Crystal, Space group, Method, Enthalpy of formation [eV atom⁻¹], experiment
Fe2(SeO3)3, P63/m, PBE+U, -1.30, Fe2(SeO3)3 (phase not stated): formation enthalpy -1706.2 kJ/mol (298 K)
RbCuZrSe3, Cmcm, optB86b-vdW, -1.17, -
K2Hg3Sn2S8, Aea2, DFT-r2SCAN, -0.66, -
C15 HfCo2, Fd-3m, DFT-PBE, -0.37, formation enthalpy -118 kJ/mol (by direct synthesis calorimetry)